Formula; Space group; Functional; Formation energy from the elements [eV/atom]; measured
Rb2PtP2; Cmcm; DFT (PBE); -0.54; -
orthorhombic sodium tantalum oxide (NaTaO3); No. 70; r2SCAN meta-GGA; -2.81; NaTaO3 (orthorhombic perovskite, Pnma): formation enthalpy -1378 kJ/mol (powder, 298 K, oxide melt solution calorimetry with thermochemical cycle)
tetragonal Cs2SbBrCl5; No. 123; HSEsol; -1.46; -
NaBaH3; Pm-3m; r2SCAN meta-GGA; -0.47; -
B1 indium(III) antimonide; -; r2SCAN meta-GGA; -0.05; InSb (zincblende, F-43m): formation enthalpy -29.3 kJ/mol (298 K)
OsSi4As4; P1; r2SCAN meta-GGA; -0.20; -
orthorhombic LaTeI; No. 62; r²SCAN+rVV10; -1.76; -
hexagonal CsSi2O3N; No. 182; r²SCAN+rVV10; -2.40; -
orthorhombic manganese(IV) oxide (MnO2); No. 59; r²SCAN+rVV10; -1.89; MnO2 (phase not stated): formation enthalpy -520.1 kJ/mol (298 K)
PrB2O4Cl; P-1; r²SCAN+rVV10; -2.96; -
monoclinic PbBi2TiO6; No. 4; r2SCAN meta-GGA; -1.85; -
monoclinic NbSCl; No. 11; r²SCAN+rVV10; -1.45; -
rhombohedral HoLuS3; No. 155; r²SCAN+rVV10; -2.37; -
rhombohedral (H3O)Mg(SO3F)3; No. 146; r²SCAN+rVV10; -1.69; -
orthorhombic YFe7Al5; No. 44; r2SCAN meta-GGA; -0.25; -
trigonal NaGd2IrS2; No. 164; r2SCAN meta-GGA; -1.51; -
Fr2CsTe2; R-3m; r2SCAN meta-GGA; -1.10; -
Li5Pd6Pb3; Cm; r2SCAN meta-GGA; -0.35; -
RbAu2As; Pnma; r2SCAN meta-GGA; -0.40; -
trigonal MnCo2Ga2; No. 164; DFT (PBE); -0.10; -
Cs5BiCrO3; P21/m; r2SCAN meta-GGA; -1.36; -
triclinic Li2Ni3F12; No. 2; r2SCAN meta-GGA; -2.18; -
orthorhombic Be2PN3; No. 44; DFT (PBE); -0.96; -
cubic KSrCuMoO6; No. 216; r2SCAN meta-GGA; -1.99; -
triclinic Lu4Nb2O11; No. 2; DFT (PBE); -3.20; -
trigonal palladium(II) metaarsenate (PdAs2O6); No. 162; r2SCAN meta-GGA; -1.09; -
cubic V4Ru2N; No. 227; DFT (PBEsol); -0.49; -
Li4O(SO4); C2; r²SCANh; -1.95; -
orthorhombic Li2SiAs2; No. 72; r2SCAN meta-GGA; -0.49; -
orthorhombic LaWC2; No. 62; r2SCAN meta-GGA; -0.20; -
tetragonal Cs2CoAuF6; No. 139; r²SCAN+U; -2.26; -
α-lanthanum carbide; -; DFT (PBE); -0.16; formation enthalpy -17 kcal/mol, or -0.246 eV/atom (298 K)